| Crystal | Symmetry | Method | Computed largest gap near E$_{F}$ [eV] | Computed energy gap between occupied and unoccupied states [eV] | measured |
|---|---|---|---|---|---|
| KAgC$_{2}$ | P4/mmm | HSE06 | 3.417 | 3.417 | - |
| Sc$_{8}$Al$_{8}$SO$_{23}$ | P1 | HSE06 | 5.716 | 5.716 | - |
| La2W2O9 | P-1 | rev-vdW-DF2 | 3.019 | 3.019 | - |
| Ruddlesden-Popper Sr2TiO4 | I4/mmm | HSE06 | 3.566 | 3.566 | band gap 3.25 eV (powder, photoelectrochemical photocurrent spectrum) |